1. MgHgSeTe [No. 160]: AM05 cell volume per atom 30.9 Å^3/atom
2. MoCo9 [P-6m2], -0.8% biaxial strain in the (0001) plane: DFT-PBEsol cell volume per atom 10.8 Å^3/atom
3. silica (SiO₂) [No. 15], +1.6% biaxial strain in the (010) plane: DFT-PBE cell volume per atom 16.1 Å^3/atom [measured: unstrained SiO2 (C2/c): volume = 17.22 Å³/atom (diffraction)]
4. Ni₂IrFe [No. 164]: PET-OMat-S (machine-learned potential) cell volume per atom 12.3 Å^3/atom
5. titanium dioxide-II: DFT-PBE cell volume per atom 10.5 Å^3/atom [measured: TiO2 (P42/mnm): volume = 10.39 Å³/atom (300 K, diffraction)]
6. triiron silicide (Fe₃Si) [No. 221]: DFT-PBEsol cell volume per atom 10.9 Å^3/atom [measured: Fe3Si (Fm-3m): volume = 11.34 Å³/atom (diffraction)]
7. Al₃MnHoSi [No. 51]: DFT-PBE cell volume per atom 16.9 Å^3/atom
8. MoLiPO₅ [No. 62], +1% biaxial strain in the (100) plane: DFT (LDA) cell volume per atom 10.9 Å^3/atom
9. Cd₃S₂Se [No. 5]: PBE+D3 cell volume per atom 23.4 Å^3/atom
10. Si6GeSn5 [P3m1], -2% biaxial strain in the (0001) plane: PET-OMat-S+D3(BJ) (machine-learned potential) cell volume per atom 25.3 Å^3/atom
11. GaPt₈Sc₂Sb [No. 160]: DFT-PBEsol cell volume per atom 17.4 Å^3/atom
12. PdPtCo₂ [No. 65], +1% uniaxial strain along [001]: EAM (force field) cell volume per atom 13.0 Å^3/atom
13. CdBeSi₂P₄ [No. 82], at 4 GPa: PET-OMat-S (machine-learned potential) cell volume per atom 18.3 Å^3/atom
14. GeSi2 [Imma], at 6 GPa: DFT (LDA) cell volume per atom 19.5 Å^3/atom
15. nickel arsenide (NiAs) [No. 225]: PET-OMat-S (machine-learned potential) cell volume per atom 14.9 Å^3/atom [measured: NiAs (P63/mmc): volume = 14.07 Å³/atom (diffraction)]
16. ZrHf₃Se₅Te₃ [No. 6]: r²SCAN+rVV10 cell volume per atom 27.6 Å^3/atom